Ti5NiBPb2 in Amm2 | MS2 (remark: doubtful: it includes the strain energy of another functional's geometry) | formation energy per atom: -0.19 eV/atom
MoCoSi in F-43m | PET-OMat-S (machine-learned potential) | formation energy per atom: -0.20 eV/atom
Co2NiSi6 in I4/mmm | GGA-PBEsol (remark: doubtful: it includes the strain energy of another functional's geometry) | formation energy per atom: -0.54 eV/atom
ordered In0.5Ga0.5P3O9 in P1 | GGA-PBE | formation energy per atom: -2.09 eV/atom
C40 MoSi2 | GGA-PBE | formation energy per atom: -0.46 eV/atom; vs observed: MoSi2 (I4/mmm): formation enthalpy -31 kcal/mol (298 K)
LiGeNbO5 in Pnma | SevenNet-l3i5 (machine-learned potential) | formation energy per atom: -2.18 eV/atom
CdZnPF in P-6m2 | GGA-PBEsol | formation energy per atom: -0.87 eV/atom
TiMoPt2Ni2 in Cm | r2SCAN meta-GGA (remark: doubtful: it includes the strain energy of another functional's geometry) | formation energy per atom: -0.48 eV/atom
ordered W0.5Mo0.5Te2 in Pmma, 2D slab, 1 layer | GGA-PBEsol (remark: doubtful: it includes the strain energy of another functional's geometry) | formation energy per atom: -0.05 eV/atom
SnTiO4 in Pmn21 | GGA-PBE | formation energy per atom: -2.32 eV/atom
Bi5SbTe9, sheet | r2SCAN meta-GGA | formation energy per atom: -0.23 eV/atom
rock salt TiC in Fm-3m | GGA-PBEsol | formation energy per atom: -0.90 eV/atom; vs observed: formation enthalpy -0.95401 eV/atom (NaCl type, 298 K)
ZrMoP2 in Imm2 | GGA-PBEsol | formation energy per atom: -1.03 eV/atom
Hf3ZrNb4N8 in P-6m2 | GGA-PBEsol | formation energy per atom: -1.63 eV/atom
CuAgCr2Ti2S8 in Imm2 | BLYP (remark: doubtful: it includes the strain energy of another functional's geometry) | formation energy per atom: -0.90 eV/atom
Hf3TaTi4Si8 in Pm | GGA-PBE (remark: doubtful: it includes the strain energy of another functional's geometry) | formation energy per atom: -0.72 eV/atom
YTaO4 in P21 | r2SCAN meta-GGA (remark: doubtful: it includes the strain energy of another functional's geometry) | formation energy per atom: -3.52 eV/atom; vs observed: YTaO4 (M' monoclinic, P2/c): formation enthalpy -2067 kJ/mol, or -3.571 eV/atom (powder, 298 K, oxide melt solution calorimetry with literature oxide enthalpies)
ordered In0.5Al0.5P0.5As0.5 in R3m | GGA-PBEsol (remark: doubtful: it includes the strain energy of another functional's geometry) | formation energy per atom: -0.30 eV/atom
NiAs-type SnCu | GGA-PBEsol | formation energy per atom: -0.07 eV/atom
LiAgNb2N3F3 in C2 | GGA-PBEsol | formation energy per atom: -1.55 eV/atom
Mo4S3Te5 in Pm | PBE+D3(BJ) | formation energy per atom: -0.42 eV/atom
Mg2ZnCl6 in C2/m | DFT-LDA | formation energy per atom: -1.78 eV/atom
La2YAlO6 in P21 | SevenNet-0 (machine-learned potential) | formation energy per atom: -3.43 eV/atom
HfCoNiSi2 in C2/m | GGA-PBEsol | formation energy per atom: -0.80 eV/atom